We ran r2SCAN+D3(BJ) on a neutral interstitial H atom (H_i) in hexagonal TiMoS4 (#187) (24-atom cell) and found that its density of states N(E) averaged over approximately EF ± 0.4 eV is 0.216 states/eV per atom.
We ran HSE06@PBE on Pb2O3 (P21/c) and found that its theoretical band gap is 1.78 eV.
When B2 NiAl (Pm-3m) is calculated with PBE, the formation energy from the elements is -0.65 eV per atom. Experimentally, NiAl (Pm-3m) has a formation enthalpy of -118 kJ/mol (ordered).
We ran HSE06@PBE on a (10-10)-oriented hexagonal ZrSiC2 surface (#186) (8.5 Å film) and found that its theoretical band gap is 0.73 eV.
We ran HSE06@PBE on a (10-10)-oriented GaN surface (11.0 Å film) and found that its CBM depth below vacuum is 3.70 eV. As measured, it has an electron affinity of 4.06 eV ((10-10) face, scanning tunnelling spectroscopy in vacuum).
We ran MACE-MPA-0 (machine-learned potential) on Br incorporated on the Se sublattice (Br_Se) (next to 2 Hf and 1 Ta) in monoclinic HfTaSe2Te2 (#6) (1 in 8) (remark: doubtful: it includes the strain energy of another functional's geometry) and found that its substitutional energy is 0.08 eV.
When O incorporated on the N sublattice (O_N) in hexagonal Ti2MoCN2 (#187) (1 in 8) is calculated with PBEsol, the substitutional energy is -1.16 eV.
We ran PBEsol on Bi substituting for Pb in PbF2 (Immm) (under +1.6% of biaxial strain in the (110) plane, 1 in 8) and found that its substitutional energy is 2.31 eV.
When a neutral Ir-on-Ti antisite (Ir_Ti) in orthorhombic TiRuIrAl (#35) (under +3.6% of biaxial strain in the (110) plane, 32-atom cell) is calculated with r²SCAN, the theoretical energy gap between occupied and unoccupied states is 0.000 eV.
We ran PBEsol on a neutral Pt vacancy (next to 2 Ge and 4 Si) in Pt2GeSi (Pmma) (32-atom cell) and found that its mean outward NN displacement Δr around the defect is -0.035 Å and its largest displacement magnitude among host-lattice atoms is 0.166 Å.
We ran SevenNet-0 (machine-learned potential) on rhombohedral SrPbF4 (#166) and found that its C44 is 29.54 GPa, its polycrystalline Poisson's ratio ν (Hill average) is 0.306, its aggregate compressional wave velocity VP is 4.075 km/s, its transverse elastic wave velocity in the polycrystal is 2.155 km/s and its θD from the mean sound velocity is 277.1 K.
When Mg2ZnCd3SSe5 (P3m1) is calculated with PET-OMAD-S (machine-learned potential), the formation energy from the elements is -0.79 eV per atom.